Al (aluminum) (space group Fm-3m, No. 225) was studied in PBEsol, where its electronic density of states near the Fermi level (within about 0.2 eV) equals 0.384 states/eV per atom, its average electron speed at the Fermi level equals 14.90 10⁵ m/s, its isotropically averaged Drude plasma energy equals 12.34 eV and its direction-averaged resistivity scaling figure of merit (ρ0λ) equals 5.166 10⁻¹⁶ Ω m². As measured, it has a plasma energy of 14.9 eV and a product of resistivity and mean free path of 7.6 10⁻¹⁶ Ω m² (single crystal, by Fuchs' model, residual resistivity against thickness).